Computed values

## IrNiTaZn in I-4m2
GGA-PBEsol results
second-order elastic constant C13: 210.8 GPa
second-order elastic constant C33: 365.4 GPa
second-order elastic constant C44: 108.1 GPa
ν_VRH: 0.364

## SnBi4S7 in P-3m1, Cl substituting for S (site 2 of 4), 1 in 21
r²SCAN results
remark: doubtful: it includes the strain energy of another functional's geometry
ΔE_sub: -0.20 eV

## Cs5AuAs2 in R-3m
SOGGA11 results
B0: 8 GPa

## 6H-Ba₄O₉Ta₂ in P6₃/m, Re_Ta, 1 in 4
rMS-RPBEl results
remark: doubtful: it includes the strain energy of another functional's geometry
ΔE_sub: 6.08 eV

## Sc₂ZnZr in P4/mmm
TM results
N(E) within ~0.4 eV of EF: 1.034 states/eV per atom

## Nb₄W₃, slab model of the (0001) surface, about 13 Å thick ({111} on the underlying cubic axes), with Mo for the outermost W
mBEEF results
work function Φ: 4.06 eV

## BiCaO₃ in P2₁/c, (010)-oriented surface, 6.0 Å film
MACE-MPA-0 (machine-learned potential) results
γ_surf: 0.61 J/m2

## IrNbTiV, slab model of the (110) surface, about 13 Å thick
HSE results
N(E) within ~0.2 eV of EF: 0.597 states/eV per atom

## Al₆La₂Zn₃ in P-62m, (10-10)-oriented surface, 20.1 Å film
GGA-PBEsol results
work function Φ: 3.76 eV

## SrCa7 in Fm-3m, Y substituting for Sr, 1 in 4
MACE-MPA-0 (machine-learned potential) results
ΔE_sub: 0.43 eV

## rhombohedral Ni3Se2 in R32, (0001) surface, 19.0 Å film
r²SCAN results
N(E) within ~0.2 eV of EF: 0.600 states/eV per atom

## Al₆InSb₇ in R3m
PET-OMAD-S+D3(BJ) (machine-learned potential) results
shear modulus (VRH average): 26.89 GPa
isotropic Young's modulus in the Voigt–Reuss–Hill (VRH) scheme: 69.16 GPa
second-order elastic constant C11: 95.12 GPa
second-order elastic constant C12: 35.90 GPa
second-order elastic constant C13: 29.88 GPa
second-order elastic constant C33: 102.8 GPa

## FOV in Pnma, N_O, 1 in 8
HISS results
theoretical largest eigenvalue gap in the neighborhood of the Fermi level: 3.912 eV
theoretical electronic gap between occupied and empty levels: 3.912 eV
total magnetization of the cell: 15 Bohr magnetons
largest on-site spin moment: 1.705 Bohr magnetons

## Ir₈Ni₂V in P-1, Pd_Ir (site 4 of 4), 1 in 24
PET-MAD-S 1.6 (machine-learned potential) results
ΔE_sub: 0.48 eV

## Ni4Zn in I4/m, (110) surface, 7.8 Å film
HSE results
remark: doubtful: it includes the strain energy of another functional's geometry
γ_surf: 1.82 J/m2

## Co₂CrW in P4/mmm, Cᵢ⁰, 32-atom cell, from the pure elements
r²SCAN results
E_f: -0.10 eV

## Br₄I₂PbTh in Cc
r²SCAN results
mh* (harmonic average over directions): 0.773 m_e
frequency of the highest optical mode at Γ in the computed cell: 196.1 cm^-1
energy relative to the composition-weighted average of ThPbI₆ and ThPbBr₆ in their P-31c forms: 2.582 meV atom⁻¹

## N₂PSnTi₄ in P-6m2, Zr_Ti (site 2 of 2), 1 in 16
vdW-DF3-opt1 results
N(E) within ~0.4 eV of EF: 0.517 states/eV per atom

## La₃Sb₂Sn in Immm
GGA-PBEsol results
θD^el: 194.9 K

## Cu₂HfSe₂Te in C2/m, (110)-oriented surface, 7.7 Å film
r2SCAN+rVV10 results
remark: doubtful: it includes the strain energy of another functional's geometry
γ_surf: 0.67 J/m2

## Mg5In4Al in P4/mmm
r²SCAN results
N(E) within ~0.2 eV of EF: 0.342 states/eV per atom

## Sn₂Ta₅V in P-4m2, Mo_V, 1 in 4
LDA results
remark: doubtful: it includes the strain energy of another functional's geometry
ΔE_sub: -0.27 eV

## Pd₃S₂Sb₂ in I2₁3, Bᵢ⁰, 28-atom cell, from the pure elements
vdW-DF results
remark: doubtful: it includes the strain energy of another functional's geometry
E_f: 2.14 eV

## P₂SrZn₂ in P-3m1
HSE results
theoretical direct gap Eg,dir: 1.766 eV
experimental value: smallest direct gap = 1.89 eV (powder, diffuse reflectance)